We ran PBEsol+DMFT at 600 K, paramagnetic on MnAlB3O7 (C2/m) (double counting: following, bands: pbesol, kelvin: 600) and found that its theoretical energy gap of the paramagnetic state from dynamical mean-field theory is 5.8 eV, its largest screened local moment along one axis from paramagnetic DMFT is 4.93 Bohr magnetons and its largest DMFT instantaneous local moment m_inst along the spin quantisation axis is 4.93 Bohr magnetons. When FrK2As (P6_3cm) is calculated with r²SCAN, the E_form is -0.40 eV/atom. When beta-Ga2O3 is calculated with r²SCAN, the crystal density is 5.93 g/cm^3 and the cohesive energy E_c is 4.93 eV/atom. When Ga2O3 (C2/m) is measured, the density is 5.88 g/cm³ (beta) and the cohesive energy is 4.94 eV per atom (heats of formation). When a (114) slab of FeCoAl2 (Imma) is calculated with r²SCAN, the surface energy per unit area is 2.05 J/m². We ran r²SCAN on V3In2Sn5 (C2/m) and found that its mean atomic volume is 21.9 Å^3/atom. We ran r2SCAN+rVV10 on Au3SeF (P63/mmc) and found that its mean atomic volume is 19.5 Å^3/atom. We ran r2SCAN+U on Mn2AlO2F3 (P-1) and found that its E_form is -2.91 eV/atom. When a (20-21) slab of Ti2CuBe3 (P6_3/mmc) is calculated with r²SCAN, the surface energy per unit area is 2.32 J/m². When Au2MoS4 (P2_1/m) is calculated with r2SCAN+rVV10, the E_form is -0.42 eV/atom. We ran HSE on Be19N12S (P6_3/mmc) and found that its theoretical min. direct gap is 4.66 eV. When Ta2O2N (P1) is calculated with r²SCAN, the mean atomic volume is 11.5 Å^3/atom. When La2YCuO5 (P2_1/m) is calculated with r²SCAN, the magnetization M is 0.00 Bohr magnetons per atom. When MgAl2Se4 (P-3m1) is calculated with the RPA on a reaction (on r2SCAN's orbitals), the reaction energy ΔE_r for liberating Se(s) at the RPA level is 1.82 eV per Se atom. When a (101) slab of MoB2O6 (P1) is calculated with r²SCAN (remark: perhaps lowered by a distortion), the surface energy per unit area is 0.94 J/m². When LiMgIrH6 (F-43m) is calculated with r²SCAN, the mean atomic volume is 8.0 Å^3/atom. When PtRh2Se5 (P-1) is calculated with r2SCAN+rVV10, the mean atomic volume is 19.4 Å^3/atom. When CsTi2BiTe (I4mm) (double counting: fixed, bands: r2scan, kelvin: 600) is calculated with r2SCAN+DMFT at 600 K with a fixed double counting, the magnetic-ion contribution to the states at the poorer edge of the DMFT gap (0 if there is no gap or a wide band sets it) is 0.00 %. When brezinaite (Cr3S4) is calculated with r²SCAN, the E_form is -1.03 eV/atom. Measurements on Cr3S4 (C2/m) find a formation enthalpy of -599.2 kJ/mol (brezinaite, 298.15 K). We ran r²SCAN on AlPO4 (P4_2/mnm) and found that its electronic contribution to the dielectric constant is 1.91, its lowest optical phonon frequency ω_opt(Γ) is -82 cm-1 and its highest phonon frequency at Γ with the non-analytical term correction is 1292 cm-1. Experiment gives AlPO4 (P3221) an electronic permittivity of 2.32 (in the basal plane, optical value quoted from Weber's handbook). We ran r²SCAN on Be2GeON2 (Cmc2_1) and found that its E_form is -1.46 eV/atom. When YAu2O4 (C2/c) is calculated with r²SCAN, the rigidity modulus is 54 GPa and the Young's modulus E is 146 GPa. When the (111) surface of GaTi2SbO8 (P21/c) is calculated with r²SCAN, the ionization potential (IP) is 7.88 eV. When ScTeI7 (P-1) is calculated with r2SCAN+rVV10, the magnetization M is 0.00 Bohr magnetons per atom. When LaYGa2O6 (Pmn21) is calculated with r2SCAN+rVV10, the E_form is -3.04 eV/atom. When In3B4 (C2/m) is calculated with r²SCAN, the E_form is 0.10 eV/atom. When Mg2Ga2O3 (Pm) is calculated with r²SCAN, the mean atomic volume is 11.8 Å^3/atom. We ran r2SCAN+U+rVV10 on Li7MgMn6S7Br7 (P3) and found that its crystal density is 3.03 g/cm^3 and its decomposition energy (negative if stable) is 68 meV per atom. We ran diffusion Monte Carlo on cohesion (with LDA's fixed nodes, against r2SCAN+rVV10) on NaBaB11C (Imm2) and found that its diffusion Monte Carlo correction to the cohesive energy is -0.28 eV/atom. When Au2UTe6 (P4/nmm) is calculated with r2SCAN+rVV10, the magnetization M is 0.00 Bohr magnetons per atom. We ran HSE on AgAu6Zn2Al (P4/mmm) and found that its theoretical electronic band gap is 0.00 eV. When Bi2O3 (C2/c) is calculated with r²SCAN, the K_0 is 61 GPa. Experiment gives Bi2O3 (alpha, monoclinic, P21/c) a bulk modulus of 85.4 GPa (powder, 300 K, high-pressure synchrotron XRD). When Ag3VO4 (P2_1/m) is calculated with HSE, the theoretical electronic band gap is 2.38 eV.